1. Hf2Ge (I4/mcm), silicon dopant on a germanium site (Si_Ge), sublattice concentration 1/8: HSE06 hybrid DFT energy of substitution -0.2 eV
2. Nb2MoAlC2 (P3m1), neutral Nb vacancy (site 4 of 4), 48-atom cell, from the pure elements: r2SCAN meta-GGA (remark: doubtful: the cells may differ in a second way, such as a distortion that only some of them made, so their differences needn't come from the stated change) formation enthalpy 5.1 eV
3. Ti2ZrO6 (C2), neutral zirconium-on-titanium antisite defect (Zr_Ti), 36-atom cell, μ_i = μ_i(pure element): DFT (PBEsol) formation enthalpy -0.4 eV
4. Bi2InAu3 (Cmcm): r2SCAN meta-GGA V/N 25 Å³ per atom
5. α-Ge3N4, manganese dopant on a germanium site (Mn_Ge) (site 2 of 2), sublattice concentration 1/12: r2SCAN meta-GGA total spin magnetic moment of the cell 3 μB, maximum local spin moment 2.495 μB
6. HfZrS2Se2 (Pm), sheet, 2 layers: vdW-DF3-opt2 calculated minimum vertical band gap 0.692 eV
7. (100) stannite CdAg2GeSe4 surface (I-42m), 11.7 Å slab: HSE06 hybrid DFT γ_surf 0.5 J m-2
8. ZrAg2Rb2Se2Te2 (C2), neutral selenium-on-silver antisite defect (Se_Ag) (site 2 of 2), 36-atom supercell: DFT (PBEsol) (remark: doubtful: the moment doesn't fit the electron count, so bands are partly filled on this k-mesh) calculated maximum gap around the Fermi energy 1.166 eV, calculated gap between the highest occupied and lowest unoccupied levels 0.000 eV
9. SnRh2Y3 (P4/mmm): r2SCAN meta-GGA E_f -0.8 eV/atom
10. TaTe5 (Cmcm), neutral Te vacancy (6-fold site), 36-atom cell: optB88-vdW density of states within about 0.4 eV of the Fermi energy 0.442 states/eV per atom
11. (11-20) Cu2CaSi surface (R-3m), 4.1 Å slab: DFT-LDA (remark: doubtful: it includes the strain energy of another functional's geometry) γ_surf 1.3 J m-2
12. (311) bcc Au surface, 9.3 Å slab: HSE06 hybrid DFT workfunction 5.2 eV; vs experiment: Au (fcc, Fm-3m): work function 5 eV (UPS)
13. vysotskite (PdS), copper dopant on a palladium site (Cu_Pd) (site 2 of 3), sublattice concentration 1/16: HSE06 hybrid DFT calculated gap between the highest occupied and lowest unoccupied levels 0.000 eV
14. (010) ZrSnS3 surface (Pnma), 7.4 Å slab: SG4 (remark: doubtful: it includes the strain energy of another functional's geometry) γ_surf 0.5 J m-2
15. MgSnSb (P1): DFT (PBEsol) lattice parameter a 4.710 Å, lattice parameter b 4.725 Å, lattice parameter c 9.780 Å
16. InCd6CuO8 (P-42m): HSE06 hybrid DFT density of states within about 0.4 eV of the Fermi energy 0.124 states/eV per atom, spin polarization P close to the Fermi level -48.15 %, maximum local spin moment 0.689 μB
17. (10-10) NiAs-type BaO surface, 9.7 Å slab: DFT (PBEsol) E_vac − E_CBM 0.8 eV; vs experiment: BaO (Fm-3m): electron affinity 0.57 eV (powder, quoted from Tsou and Hensley)
18. (110) PtMgAs surface (F-43m), 8.6 Å slab: DFT-LDA workfunction 4.2 eV
19. Pb5S3SeTe (Imm2): HSE06 hybrid DFT (remark: doubtful) m_e* 0.17 m0
20. HfTiMoNi (P4mm), (110) surface, 6.7 Å film: optPBE-vdW (remark: doubtful: it includes the strain energy of another functional's geometry) γ_surf 2.2 J m-2
21. Zn11Sr (I41/amd): PET-OMat-S (machine-learned potential) E_f -0.2 eV/atom
22. AuSnAs (C2), (100) surface, 13.3 Å film: optB88-vdW calculated band gap E_g 0.0 eV
23. In2TlCsI4 (P2/m): r2SCAN meta-GGA lattice parameter a 8.830 Å, lattice parameter b 5.089 Å, lattice parameter c 8.846 Å
24. Zn3Ag4 (I4/mmm): r2SCAN meta-GGA (remark: doubtful: it relaxed to a cell whose proportions differ from the given one's by over 8%) V/N 16 Å³ per atom
25. (010) Zr2YCa3N6 surface (C2/m), 10.0 Å slab: HISS calculated band gap E_g 0.0 eV
26. Al3InP2Sb2 (C2): r2SCAN meta-GGA V/N 26 Å³ per atom
27. CsLaPbF6 (P3), neutral La interstitial, 27-atom cell: DFT (PBEsol) (remark: doubtful) total spin magnetic moment of the cell 0.333 μB, maximum local spin moment 0.055 μB
28. Sr8Te3SeH8 (C2/m): DFT (PBEsol) (remark: doubtful: it relaxed to a cell whose proportions differ from the given one's by over 8%) m_e* 0.39 m0
29. Hg6CdSeTe6 (Imm2), gallium dopant on a mercury site (Ga_Hg) (site 1 of 3), sublattice concentration 1/12: DFT (PBEsol) calculated gap between the highest occupied and lowest unoccupied levels 0.000 eV
30. Ca2Mg2Cu, (11-20) film, about 8 Å thick (on the ordered crystal's own axes): HSE06 hybrid DFT calculated band gap E_g 0.0 eV
31. TiCuGe (Pnma), arsenic dopant on a germanium site (As_Ge), doped with 12.5% arsenic: HSE06 hybrid DFT density of states within about 0.4 eV of the Fermi energy 0.447 states/eV per atom
32. Ni3Co (P4/mmm): DFT (PBEsol) (remark: without LO-TO splitting) maximum zone-center phonon frequency (no LO-TO splitting) 300 cm-1